{"compound": "CaAl2Si6O16", "space_group": "P1", "method": "DFT (r2SCAN)", "remark": "without LO-TO splitting", "highest zone-center phonon [cm⁻¹]": 1170}
{"compound": "Ga2Si2O7", "space_group": "C2/m", "method": "hybrid DFT (HSE06)", "remark": "without LO-TO splitting", "highest zone-center phonon [cm⁻¹]": 1232}
{"compound": "AlCdSbTe", "space_group": "R3m", "method": "HSEsol", "remark": "without LO-TO splitting", "highest zone-center phonon [cm⁻¹]": 319}
{"compound": "geikielite (MgTiO3)", "space_group": "R-3", "method": "r2SCANh", "remark": "without LO-TO splitting", "highest zone-center phonon [cm⁻¹]": 729, "measured": "highest zone-centre phonon 714 cm⁻¹ (powder, 293 K, Raman spectroscopy)"}
{"compound": "Hf3GeO8", "space_group": "I-42m", "method": "DFT (r2SCAN)", "remark": "without LO-TO splitting", "highest zone-center phonon [cm⁻¹]": 771}
{"compound": "LTON (LaTiO2N)", "space_group": "I212121", "method": "DFT (r2SCAN)", "remark": "without LO-TO splitting", "highest zone-center phonon [cm⁻¹]": 859}
{"compound": "Na3B3As2O9", "space_group": "P21/c", "method": "r2SCANh", "remark": "without LO-TO splitting", "highest zone-center phonon [cm⁻¹]": 1556}
{"compound": "Al2MgSiN4", "space_group": "I-42m", "method": "DFT (r2SCAN)", "remark": "without LO-TO splitting", "highest zone-center phonon [cm⁻¹]": 815}
{"compound": "tetragonal dizinc titanate", "method": "r2SCANh", "remark": "without LO-TO splitting", "highest zone-center phonon [cm⁻¹]": 728, "measured": "Zn2TiO4 (alloy, Fd-3m): highest zone-centre phonon 721 cm⁻¹ (295 K, polarized Raman)"}
{"compound": "Ba3Mo2O9", "space_group": "C2/c", "method": "hybrid DFT (HSE06)", "remark": "without LO-TO splitting", "highest zone-center phonon [cm⁻¹]": 891}
{"compound": "Sr2Ti3O8", "space_group": "Cmmm", "method": "hybrid DFT (HSE06)", "remark": "without LO-TO splitting", "highest zone-center phonon [cm⁻¹]": 779}
{"compound": "orthorhombic κ-gallia", "method": "DFT (r2SCAN)", "remark": "without LO-TO splitting", "highest zone-center phonon [cm⁻¹]": 776, "measured": "Ga2O3 (orthorhombic kappa (epsilon), Pna21): highest zone-centre phonon 782.3 cm⁻¹ (film, 293 K, polarized micro-Raman)"}
{"compound": "barium magnesium tetrafluoride (BaMgF4)", "space_group": "Cmc21", "method": "DFT (r2SCAN)", "remark": "without LO-TO splitting", "highest zone-center phonon [cm⁻¹]": 515}
{"compound": "pyrochlore cadmium pyroantimonate", "method": "DFT (r2SCAN)", "remark": "without LO-TO splitting", "highest zone-center phonon [cm⁻¹]": 831}
{"compound": "SnHg2SiP4", "space_group": "I-4", "method": "r2SCANh", "remark": "without LO-TO splitting", "highest zone-center phonon [cm⁻¹]": 460}
{"compound": "monoclinic lanthanum orthotantalate", "method": "r2SCANh", "remark": "without LO-TO splitting", "highest zone-center phonon [cm⁻¹]": 880, "measured": "highest zone-centre phonon 832 cm⁻¹ (polycrystal, 97.5% dense, infrared reflectivity fit)"}
{"compound": "Na2O", "space_group": "Fm-3m", "method": "r2SCAN0", "remark": "without LO-TO splitting", "highest zone-center phonon [cm⁻¹]": 309}
{"compound": "layered alpha-lithium metaaluminate", "method": "hybrid DFT (HSE06)", "remark": "without LO-TO splitting", "highest zone-center phonon [cm⁻¹]": 736}
{"compound": "Pb2Ti3O8", "space_group": "C2/m", "method": "r2SCANh", "remark": "without LO-TO splitting", "highest zone-center phonon [cm⁻¹]": 698}
{"compound": "VTiCsF6", "space_group": "Imma", "method": "r2SCAN+U", "remark": "without LO-TO splitting", "highest zone-center phonon [cm⁻¹]": 550}
{"compound": "Cd4ZnS5", "space_group": "R3m", "method": "DFT (r2SCAN)", "remark": "without LO-TO splitting", "highest zone-center phonon [cm⁻¹]": 326}
{"compound": "CsSbS2", "space_group": "P21/c", "method": "r2SCAN+rVV10", "remark": "without LO-TO splitting", "highest zone-center phonon [cm⁻¹]": 373}
{"compound": "2H-copper(I) aluminate", "method": "r2SCANh", "remark": "without LO-TO splitting", "highest zone-center phonon [cm⁻¹]": 879, "measured": "CuAlO2 (delafossite, R-3m): highest zone-centre phonon 767 cm⁻¹ (powder, Raman spectroscopy)"}
{"compound": "Cu4Mo5O17", "space_group": "P-1", "method": "r2SCAN+U", "remark": "without LO-TO splitting", "highest zone-center phonon [cm⁻¹]": 930}